Simulation summary

formula & space group & system & observed & functional & remark & net spin moment [μB/atom] \\
\hline
Ca2V3O8 & C2/m & - & - & HISS & - & 0.2 \\
Ta$_2$TiCr$_2$C$_5$ & R3m & - & - & WC & - & 0.3 \\
Ni-Zn-In compound Ni$_{6}$ZnIn & P-6m2 & - & - & r2SCAN & - & 0.3 \\
MnLi$_2$GeSe$_4$ & I$\bar{4}$2m & 120° spin-spiral state & - & PBEsol+U & - & 0.0 \\
PbFeBa$_2$O$_6$ & Fm$\bar{3}$m & P = 3 GPa & - & TM & not the ground state & 0.3 \\
PtMn$_2$Ti & P4/mmm & 90° spin-spiral state & - & LDA & - & 0.0 \\
Sc4WMn5 & P4/mmm & spins ferromagnetic & - & r2SCAN & - & 1.4 \\
Pb$_2$RuCaO$_6$ & R$\bar{3}$ & uniaxially strained by +4.5% along [1$\bar{1}$00], zero transverse strain & - & r2SCAN & - & 0.2 \\
Ni$_3$Fe$_4$Pt & C2 & +1.5% axial strain in the [100] direction & - & PBEsol & - & 1.6 \\
double perovskite CoFeLa$_2$O$_6$ & R$\bar{3}$ & -2.25% axial strain in the [0001] direction & - & HSE06 & - & 0.5 \\
Al$_6$OsReU$_4$ & P$\bar{3}$m1 & +1.5% axial strain in the [0001] direction & - & MS-B86bl & - & 0.7 \\
GaCuU & P6$_3$/mmc & - & - & PBEsol+D3(BJ)-ATM & - & 0.8 \\
Al$_2$Fe$_3$Ge & P$\bar{3}$m1 & at the lattice parameters of Fe$_3$Al$_2$Si & - & PBEsol+SOC & - & 0.2 \\
Ni$_{12}$PdFe$_3$ & P4/mmm & - & - & HISS & doubtful: the cell isn't fully relaxed & 1.3 \\
VTiO$_3$ & R3c & - & - & ωB97X & - & 0.0 \\
MgLa2MoO6 & R-3 & - & - & LDA+U & - & 0.2 \\
ZnCu$_2$MgO$_4$ & C2 & - & - & r²SCAN-L & doubtful & 0.2 \\
Ga$_2$Co$_{21}$B$_6$ & Fm$\bar{3}$m & P = 8 GPa & - & BEEF-vdW & - & 0.7 \\
GaMnAg$_2$Se$_4$ & C2 & - & - & r2SCAN & - & 0.5 \\
ErNaTe$_2$ & R$\bar{3}$m & - & - & r2SCAN & - & 0.7 \\
FeCo4Sn5 & P4/mmm & - & - & r2SCAN & - & 0.5 \\
CrAs2Se6 & R3 & - & - & LDA & - & 0.2 \\
Heusler AlCo$_2$Ti & - & +1% axial strain in the [001] direction & unstrained AlCo2Ti (Fm-3m): saturation moment per atom 0.1875 μB (5 K, SQUID magnetometry) & PBEsol & - & 0.2 \\
TiAl3-type Pt$_3$V & - & - & saturation moment per atom 0.025 μB (4.2 K, high-field magnetization to 150 kOe) & LDA & - & 0.1 \\
MgMnRu2 & R-3m & - & - & r2SCAN & - & 0.0 \\
CuUAs$_2$ & P4/nmm & ε$_{biax}$ = +1.5% in the (001) plane & unstrained CuUAs2 (P4/nmm): saturation moment per atom 0.3175 μB (single crystal, magnetisation) & r2SCAN & - & 0.6 \\
Mn$_6$SiGeC$_2$ & I$\bar{4}$2m & ε$_{biax}$ = +3% in the (001) plane & - & PBEsol & doubtful & 0.2 \\
MnSTe & P-6m2 & - & - & rev-vdW-DF2 & not the ground state; doubtful: it relaxed to a cell whose proportions differ from the given one's by over 8% & 0.4 \\
PuIn2 & Fd-3m & - & - & r2SCAN & - & 2.0 \\
Pd$_6$RhV & P4/mmm & - & - & r2SCAN & - & 0.0 \\
Pb$_2$Al$_6$Mn & P$\bar{6}$2m & - & - & r²SCAN+SOC & - & 0.1 \\
ZnPd$_4$Co & P4/mmm & P = 6 GPa & - & v2-sregTM & - & 0.4 \\